{"formula": "ZrGe2O6", "sg": "Pbcn, No. 60", "xc": "DFT-LDA", "shear modulus of elasticity [GPa]": 123, "Young's modulus [GPa]": 315}
{"formula": "Bi2Sb2S3", "sg": "R-3m", "xc": "r²SCAN+rVV10", "shear modulus of elasticity [GPa]": 20, "Young's modulus [GPa]": 51}
{"formula": "Hf4TaN4", "sg": "I4/m", "xc": "GGA-PBEsol", "shear modulus of elasticity [GPa]": 155, "Young's modulus [GPa]": 389}
{"formula": "Sc5SbTe5", "sg": "C2/m, No. 12", "xc": "r²SCAN+rVV10", "shear modulus of elasticity [GPa]": 38, "Young's modulus [GPa]": 94}
{"formula": "Y3MoO6", "sg": "R-3, No. 148", "xc": "r²SCAN", "shear modulus of elasticity [GPa]": 57, "Young's modulus [GPa]": 154}
{"formula": "SrCu2GeSe4", "sg": "Ama2, No. 40", "xc": "r²SCAN", "shear modulus of elasticity [GPa]": 25, "Young's modulus [GPa]": 64}
{"formula": "tellurobismuthite (dibismuth tritelluride)", "xc": "r²SCAN", "shear modulus of elasticity [GPa]": 13, "Young's modulus [GPa]": 32, "experiment": "shear modulus 18 GPa (polycrystal, 300 K, resonant ultrasound), Young's modulus 32 GPa"}
{"formula": "La5Sb4I", "sg": "Immm", "xc": "r²SCAN+rVV10", "shear modulus of elasticity [GPa]": 30, "Young's modulus [GPa]": 76}
{"formula": "ThMo2Ge2C", "sg": "P4/mmm, No. 123", "xc": "r²SCAN+rVV10", "shear modulus of elasticity [GPa]": 101, "Young's modulus [GPa]": 258}
{"formula": "ZnIn2SeS3", "sg": "P2/m, No. 10", "xc": "r²SCAN+rVV10", "shear modulus of elasticity [GPa]": 21, "Young's modulus [GPa]": 54}
{"formula": "Co5Ni", "sg": "P-62m", "xc": "r²SCAN+rVV10", "shear modulus of elasticity [GPa]": 93, "Young's modulus [GPa]": 247}
{"formula": "Al2WO6", "sg": "P42/mnm, No. 136", "xc": "r²SCAN+U", "shear modulus of elasticity [GPa]": 146, "Young's modulus [GPa]": 364}
{"formula": "LaCu4Si2", "sg": "Cmmm, No. 65", "xc": "r²SCAN", "shear modulus of elasticity [GPa]": 66, "Young's modulus [GPa]": 167}
{"formula": "Ta2ReB2", "sg": "P4/mbm", "xc": "r²SCAN", "shear modulus of elasticity [GPa]": 219, "Young's modulus [GPa]": 534}
{"formula": "Hg4In5Se", "sg": "R-3m, No. 166", "xc": "r²SCAN+rVV10", "shear modulus of elasticity [GPa]": 13, "Young's modulus [GPa]": 35}
{"formula": "KNaGdTaO5", "sg": "P4/nmm", "xc": "r²SCAN", "shear modulus of elasticity [GPa]": 43, "Young's modulus [GPa]": 110}
{"formula": "TaNbW", "sg": "Fmm2", "xc": "GGA-PBEsol", "shear modulus of elasticity [GPa]": 64, "Young's modulus [GPa]": 175, "experiment": "TaNbW (bcc, Im-3m): Young's modulus 316.7 GPa (film, nanoindentation)"}
{"formula": "ScZr3N4", "sg": "Cmmm", "xc": "r²SCAN", "shear modulus of elasticity [GPa]": 168, "Young's modulus [GPa]": 412}
{"formula": "Ho6RhSb2", "sg": "P-62m, No. 189", "xc": "r²SCAN+rVV10", "shear modulus of elasticity [GPa]": 38, "Young's modulus [GPa]": 96}
{"formula": "Bi3SbTe2", "sg": "P3m1, No. 156", "xc": "r²SCAN+rVV10", "shear modulus of elasticity [GPa]": 21, "Young's modulus [GPa]": 52}
{"formula": "CdSbAs", "sg": "P3m1, No. 156", "xc": "r²SCAN+rVV10", "shear modulus of elasticity [GPa]": 23, "Young's modulus [GPa]": 61}
{"formula": "CaB2C6", "sg": "Fmm2, No. 42", "xc": "r²SCAN", "shear modulus of elasticity [GPa]": 89, "Young's modulus [GPa]": 220}
{"formula": "Sr4InO5", "sg": "I4", "xc": "r²SCAN", "shear modulus of elasticity [GPa]": 46, "Young's modulus [GPa]": 118}
{"formula": "Ta3Fe8Ga", "sg": "P3m1", "xc": "r²SCAN", "shear modulus of elasticity [GPa]": 92, "Young's modulus [GPa]": 236}